Computed values

In the lab, unstrained RuAs2 (Pnnm) shows a volume of 16.61 Å³/atom (diffraction). Calculations on anduoite (ruthenium diarsenide) (uniaxial [001] strain of +2%) with DFT (PBEsol) yield a V/N of 16.8 Å³ per atom.
With WC, we obtain for Ag3AsSe4 (space group No. 215) a ΔEf of 0.01 eV/atom.
With r2SCAN meta-GGA, we obtain for Ba3SrNb2O9 (space group P-3m1) (+3% uniaxial strain along [11-20]) a mean ε_trans of -1.030 %.
With mTASK, we obtain for AgSn2Sb3 (space group Cc) an average DOS within approximately ±0.4 eV of the Fermi level of 0.072 states/eV per atom.